Computed values

At the PET-OMat-S (machine-learned potential) level, Ga substituting for Si ($\mathrm{Ga_{Si}}$) (site 2 of 3) in ordered Zr$_{0.5}$Ti$_{0.5}$Si$_{0.75}$Ge$_{0.25}$ (P1) (on 1 of 12 sublattice sites) shows a substitution energy of 0.30 eV.

At the PET-OMat-S+D3(BJ) (machine-learned potential) level, a neutral interstitial H atom ($\mathrm{H_{i}}$) in ordered GaAs$_{0.75}$Sb$_{0.25}$ (Amm2) (vs. pure elements, 32 atoms/cell) shows a formation energy of 1.10 eV.

According to LDA, Sb substituting for Ge ($\mathrm{Sb_{Ge}}$) (next to 1 Ge and 3 Si) in ordered Sn$_{0.125}$Ge$_{0.25}$Si$_{0.625}$ (P3m1) (on 1 of 8 sublattice sites) has a density of states within about 0.4 eV of the Fermi level of 0.169 states/eV per atom.

At the PBEsol level, the (11$\bar{2}$0) surface plane of Si$_{3}$CGe$_{2}$ (P3m1) (3.6 Å thick film) shows a calculated band gap of 0.53 eV.

At the PBE level, Ag substituting for Ge in GeSb2Te4 (R3m) (1 in 4) (remark: doubtful: it includes the strain energy of another functional's geometry) shows a substitution energy of 0.32 eV.

At the vdW-DF level, neutral Si on the C site ($\mathrm{Si_{C}}$) in CSi$_{3}$ (P$\bar{4}$m2) (supercell of 32 atoms) shows a density of states within about 0.4 eV of the Fermi level of 0.083 states/eV per atom.

According to r2SCAN, a thin (110)-oriented layer of InP (roughly 8 angstroms thick) has a density of states within about 0.2 eV of the Fermi level of 0.271 states/eV per atom.

According to PBEsol, the (100) surface of SrCaTi2O6 (I-42m) (10.8 Å film) has an ionization energy of 6.33 eV.

Experiment gives CdS (F-43m) a volume of 24.81 Å³/atom (diffraction). At the r2SCAN level, zincblende CdS (F$\bar{4}$3m) shows a volume of 25.5 Å³/atom.

According to r2SCAN, a nanosheet of W$_{2}$MoReS$_{8}$ has a calculated band gap of 0.00 eV.

In the lab, bulk PbF2 (cubic, Fm-3m) shows a band gap of 5.0 eV. According to PBEsol, the (001) surface plane of PbF$_{2}$ (P2$_{1}$2$_{1}$2$_{1}$) (8.0 Å thick film) has a calculated smallest direct gap of 4.623 eV.

At the HSE06@PBE level, the (010) surface plane of ordered In$_{0.6}$Al$_{0.4}$P$_{0.4}$As$_{0.6}$ (Cm) (8.3 Å thick film) shows an electron affinity of 3.76 eV.